Calculations on tetragonal AgAl3Sb2Te2(001) in P-4m2 with DFT (r2SCAN) yield an ionization potential (IP) of 5.23 eV. Experimentally, InP (F-43m) has an ionisation energy of 5.85 eV. Calculations on wurtzite InP(10-10) with DFT (r2SCAN) yield an ionization potential (IP) of 5.35 eV. With DFT (r2SCAN), we obtain for wolframite InO4Ta(010) in P2/c an ionization potential (IP) of 7.30 eV. With DFT (r2SCAN), we obtain for triclinic Ga2GeO5(010) in P-1 an ionization potential (IP) of 7.71 eV. With DFT (r2SCAN), we obtain for olivine-type Al2BeO4(121) an ionization potential (IP) of 7.18 eV. With DFT (r2SCAN), we obtain for the (100) surface of CuInSiS4 in I-4 an ionization potential (IP) of 6.08 eV. Calculations on trigonal O15Ra5Ta4(0001) in P-3m1 with DFT (r2SCAN) yield an ionization potential (IP) of 4.81 eV. Calculations on tetragonal NiO6Sb2(110) in P4_2/mnm with r²SCAN+U yield an ionization potential (IP) of 7.25 eV. With DFT (r2SCAN), we obtain for rhombohedral LiSe2Tb(0001) in R-3m (remark: 4f levels left out) an ionization potential (IP) of 4.73 eV. Experimentally, GeS (orthorhombic (GeS-type, Pnma)) has an ionisation energy of 5.7 eV (photoemission). Calculations on orthorhombic GeS(010) in Cmcm with r²SCAN+rVV10 yield an ionization potential (IP) of 5.09 eV. In the lab, O2Ti (P42/mnm) shows an ionisation energy of 7.36 eV (single crystal, (001) face, photoelectron spectroscopy). Calculations on O2Ti-B(001) with DFT (r2SCAN) yield an ionization potential (IP) of 7.21 eV. With DFT (r2SCAN), we obtain for rhombohedral S2Te(0001) in R-3m an ionization potential (IP) of 6.21 eV. Calculations on trigonal ordered Mg0.8Cd0.2Se(11-20) in P3m1 with r²SCAN+rVV10 yield an ionization potential (IP) of 6.21 eV. Calculations on olivine-type Ca2Se4Si(100) with DFT (r2SCAN) yield an ionization potential (IP) of 5.75 eV. With DFT (r2SCAN), we obtain for the (100) surface of TlPaO3 in Pm-3m an ionization potential (IP) of 5.52 eV. Calculations on the (10-1) surface of Lu2GeO5 in C2/c with DFT (r2SCAN) yield an ionization potential (IP) of 7.28 eV. With DFT (r2SCAN), we obtain for rhombohedral C5N4(11-20) in R3c an ionization potential (IP) of 10.21 eV. Calculations on the (001) surface of KLiZnS2 in I-4m2 with r²SCAN+rVV10 yield an ionization potential (IP) of 3.09 eV. Calculations on the (0001) surface of Cs2SnF6 in P-3m1 with DFT (r2SCAN) yield an ionization potential (IP) of 8.21 eV. As measured, MoO3 (Pnma) has an ionisation energy of 9.5 eV. With DFT-PBEsol, we obtain for the (010) surface of MoO3 in Pbcn an ionization potential (IP) of 7.60 eV. Calculations on melilite-type Be2GeO7Y2(100) with DFT (r2SCAN) yield an ionization potential (IP) of 6.20 eV. Calculations on rhombohedral Al2As2O7Sr(0001) in R-3c with DFT (r2SCAN) yield an ionization potential (IP) of 4.44 eV. With r²SCAN+rVV10, we obtain for the (100) surface of La4NCl5 in C2/m an ionization potential (IP) of 2.91 eV. With r²SCAN+U, we obtain for betaII-Li2O4SiZn(010) an ionization potential (IP) of 6.16 eV.